Calculated properties

- MgZn5O6 (R3): HSE06@PBE calculated direct gap Eg,dir 2.870 eV
- NaInBr4 (P3m1), -1% uniaxial strain along [11-20]: PBE+D3(BJ) (remark: doubtful: the gap is so narrow that the bands may be crossed or inverted) calculated direct gap Eg,dir 0.099 eV
- LaLuSc2O6 (P-3m1), +1% biaxial strain in the (0001) plane, other dimensions held: HSE calculated direct gap Eg,dir 4.813 eV
- SnGeSi2O8 (P3), at 6 GPa: r2SCAN+D3(BJ) calculated direct gap Eg,dir 3.753 eV
- Ge3Si (P-3m1), -0.8% uniaxial strain along [0001]: GFN1-xTB (tight binding) (remark: doubtful: the gap is so narrow that the bands may be crossed or inverted) calculated direct gap Eg,dir 0.358 eV
- hexagonal WO3 (P6/mmm), +0.8% uniaxial strain along [0001]: GGA-PBEsol calculated direct gap Eg,dir 1.352 eV [observed: unstrained WO3 (P21/c): smallest direct gap 3.5 eV (direct optical gap, photoelectrochemical)]
- BaCaZr2O6 (P4/mmm): r²SCAN calculated direct gap Eg,dir 4.108 eV
- PbZn3SeSTe2 (Cm): PBE0 calculated direct gap Eg,dir 2.669 eV
- Ca2BiTaO6 (I4/m): HSE06@PBE calculated direct gap Eg,dir 3.574 eV
- zinc-blende GaN (F-43m), -2.4% biaxial strain in the (001) plane: GW (G0W0@PBE) calculated direct gap Eg,dir 3.029 eV [observed: unstrained GaN (zincblende, F-43m): band gap 3.3 eV (0 K, direct)]
- MgCd5S6 (P31m): HSE calculated direct gap Eg,dir 2.363 eV
- Lu2Si2O7 (C2/m), +1.2% uniaxial strain along [100]: PBE0@PBE calculated direct gap Eg,dir 7.378 eV [observed: unstrained Lu2Si2O7 (C2/m): optical gap 7.15 eV (10 K, exciton peak in synchrotron VUV luminescence excitation)]